formula & symmetry & case & method & volume [Å³/atom] & measured \\
\hline
CsPSSe$_2$ & Immm & -0.8% uniaxial strain along [100] & r²SCAN+SOC & 33.9 & - \\
layered hexagonal MoMgN$_2$ & - & - & rev-vdW-DF2 & 9.7 & volume = 9.68 Å³/atom (298 K, diffraction) \\